rubidium aluminum fluoride (Rb2AlF5) (P4/mmm, #123) by HSE06 hybrid DFT => calculated smallest valence-to-conduction band separation at the same k-point 8.38 eV
Na2GeS3 (P-1) by HSE06 hybrid DFT => calculated smallest valence-to-conduction band separation at the same k-point 3.49 eV
scandium molybdenum oxide (Sc3MoO6) (R-3, #148) by r2SCAN+U => calculated smallest valence-to-conduction band separation at the same k-point 3.07 eV, calculated band gap including spin-orbit coupling 3.03 eV
cesium praseodymium manganese telluride (CsPrMnTe3) (Cmcm, #63) by HSE06 hybrid DFT (remark: 4f levels left out) => calculated smallest valence-to-conduction band separation at the same k-point 2.22 eV
BiSeCl (Pnma, #62) by HSE06+D3 => calculated smallest valence-to-conduction band separation at the same k-point 2.57 eV, crystal density 7.14 g cm⁻³, decomposition energy (negative if stable) -32 meV per atom
In2S3 (R-3c) by HSE06 hybrid DFT => calculated smallest valence-to-conduction band separation at the same k-point 1.72 eV, calculated band gap including spin-orbit coupling 1.48 eV [observed: In2S3 (β, I41/amd): smallest direct gap 2.03 eV (300 K, optical), band gap 2.0 eV (direct)]
Bi4Te3S3 (Cm) by HSE06 hybrid DFT => calculated smallest valence-to-conduction band separation at the same k-point 0.64 eV [observed: Bi2Te1.5S1.5 (alloy, R-3m): band gap 0.2 eV (ARPES at 10-80 K)]
Li3Nb12O31 (Pm) by r2SCAN meta-GGA => calculated smallest valence-to-conduction band separation at the same k-point 1.41 eV
magnesium zinc sulfide (Mg3ZnS4) (P-43m, #215) by HSE06 hybrid DFT => calculated smallest valence-to-conduction band separation at the same k-point 4.14 eV
NaScSi2O6 pyroxene by HSE06 hybrid DFT => calculated smallest valence-to-conduction band separation at the same k-point 7.25 eV
barium titanium oxide (BaTi6O13) (C2/m, #12) by r2SCANh => calculated smallest valence-to-conduction band separation at the same k-point 4.26 eV, calculated band gap including spin-orbit coupling 4.17 eV, crystal density 4.05 g cm⁻³, decomposition energy (negative if stable) 52 meV per atom
barium copper oxide (Ba2Cu2O3) (C2/m, #12) by HSE06 hybrid DFT => calculated smallest valence-to-conduction band separation at the same k-point 3.63 eV
Cu2In2SeS3 (C2, #5) by HSE06 hybrid DFT => calculated smallest valence-to-conduction band separation at the same k-point 1.18 eV, crystal density 4.94 g cm⁻³, decomposition energy (negative if stable) 4 meV per atom [observed: CuInSe0.5S1.5 (alloy, I-42d): band gap 1.33 eV (film, 295 K, optical transmission)]
indium aluminum antimonide (InAlSb2) (P-4m2, #115) by HSEsol => calculated smallest valence-to-conduction band separation at the same k-point 1.33 eV, calculated band gap including spin-orbit coupling 1.06 eV, crystal density 5.13 g cm⁻³, decomposition energy (negative if stable) 7 meV per atom
GaGe3C3N (Pm) by HSE06 hybrid DFT => calculated smallest valence-to-conduction band separation at the same k-point 3.52 eV, calculated band gap including spin-orbit coupling 2.87 eV
Fe2AlO4 spinel by r2SCAN+U => calculated smallest valence-to-conduction band separation at the same k-point 0.17 eV
baddeleyite-type ScOF by HSE06 hybrid DFT => calculated smallest valence-to-conduction band separation at the same k-point 6.53 eV
Cu2CdSnTe2Se2 (Fmm2, #42) by HSE06 hybrid DFT => calculated smallest valence-to-conduction band separation at the same k-point 0.49 eV, calculated band gap including spin-orbit coupling 0.37 eV
Ti(SeO3)2 (P21/c, #14) by r2SCAN meta-GGA => calculated smallest valence-to-conduction band separation at the same k-point 2.95 eV
strontium aluminum sulfide (SrAl2S4) (Fddd, #70) by r2SCANh => calculated smallest valence-to-conduction band separation at the same k-point 4.83 eV, calculated band gap including spin-orbit coupling 4.78 eV, crystal density 2.73 g cm⁻³, decomposition energy (negative if stable) -92 meV per atom
hafnium titanium oxide (Hf2TiO6) (Pbcn, #60) by HSE06 hybrid DFT => calculated smallest valence-to-conduction band separation at the same k-point 5.15 eV, calculated band gap including spin-orbit coupling 5.12 eV
orthorhombic perovskite ScAlO3 by HSE06 hybrid DFT => calculated smallest valence-to-conduction band separation at the same k-point 6.75 eV
zinc beryllium telluride (Zn3BeTe4) (P-43m, #215) by HSE06 hybrid DFT => calculated smallest valence-to-conduction band separation at the same k-point 2.68 eV, crystal density 5.46 g cm⁻³, decomposition energy (negative if stable) 16 meV per atom
wolframite-type MnMoO4 (P2/c, #13) by r2SCAN+U => calculated smallest valence-to-conduction band separation at the same k-point 1.92 eV, calculated band gap including spin-orbit coupling 1.79 eV